Computed values

rVV10 gives C10H2F4O2S (P-1) a V/N of 12 A^3/atom. Experiment gives it a volume of 11.88 Å³/atom (120 K, diffraction).

r²SCAN+D3(BJ) gives HfZrVS6 (R3) a DOS within ~0.2 eV of EF of 0.521 states/eV per atom, a spin polarization near the Fermi level of 97.73 % and a maximum atom-resolved spin moment of 1.218 μ_B.

r2SCAN gives Ca2Cu6P5 (I4/mmm) ((001) biaxial strain, ε = -0.8%) a strain perpendicular to the (001) plane of 0.695 %.

r2SCAN predicts that LiBi2NbO6 (R3) (R3 atomic arrangement with 71% mixed pairs) (remark: doubtful: a label or description may not fit the structure that was computed) has an optical transition energy (median) of 6.473 eV.

PBEsol gives Mg4S2SeTe (P3m1) a V/N of 26 A^3/atom.

LDA predicts that C2H4N4 (P2_1/c) has a hole effective mass mh* harmonically averaged over directions of 4.788 m_0.

PBEsol gives TiCo6Al5 (Cmmm) a calculated bandgap of 0.0 eV.

SevenNet-0 (machine-learned potential) gives TaMo15 (Pm-3m) (+0.5% biaxial strain in the (001) plane) a ΔE vs. the undeformed cell of 0.554 meV/atom and a mean in-plane stress (negative in compression) of 1.073 GPa.